Computed values

G0W0 with spin-orbit coupling gives ZnCN2 (zinc carbodiimide) (space group I-42d) a calculated band gap of 5.63 eV. In the lab, it shows a band gap of 4.32 eV (indirect gap).
DD-RSH-CAM with spin-orbit coupling predicts that the lanthanum rhodium selenide LaRhSe3 (space group Pnma) has a calculated band gap of 0.52 eV.
HSE06 gives the titanium tungsten oxide Ti4WO11 (space group P2_1/m) a calculated band gap of 2.82 eV.
HSE06 predicts that the cesium zinc chloride Cs3ZnCl5 (space group I4/mcm) has a calculated band gap of 5.79 eV.
GW (G0W0 from r2SCAN) gives the barium zirconium niobium oxide Ba2ZrNbO6 (space group P-6m2) (start: r²SCAN) a calculated band gap of 1.96 eV.
HSE06 gives the lead magnesium selenide Pb2MgSe3 (space group P2_1/m) a calculated band gap of 1.08 eV.
HSE06 gives WO3 (space group P6cc) a calculated band gap of 3.04 eV. As measured, WO3 (P21/c) has a band gap of 2.76 eV.
evGW0 predicts that Li2TlCa4InO8 (space group I4mm) has a calculated band gap of 1.26 eV.
HSE06 gives the thorium aluminum carbide ThAl4C4 (space group P4/n) a calculated band gap of 0.65 eV.
HSE06 predicts that NaLi10Ca4NbSi4S20 (space group I-42m) has a calculated band gap of 2.64 eV.
HSE06 predicts that BaSi2 (space group Fd-3m) has a calculated band gap of 0.00 eV. Experiment gives BaSi2 (phase not stated) a band gap of 1.3 eV (indirect, approximate).
B3LYP predicts that Cu12SnSi5O18 (space group P1) has a calculated band gap of 2.47 eV.
HSE06 predicts that Sr12GdBi11Cu12S36 (space group Pm) has a calculated band gap of 2.28 eV.
HSE06 gives Lu16Zr15O51(PO4)N (space group Pm) a calculated band gap of 4.82 eV.
HSE06 gives NaGaO2 (sodium metagallate) (space group R-3m) a calculated band gap of 5.12 eV.
HSE06 gives KHfAsSe (space group R3m) a calculated band gap of 1.10 eV.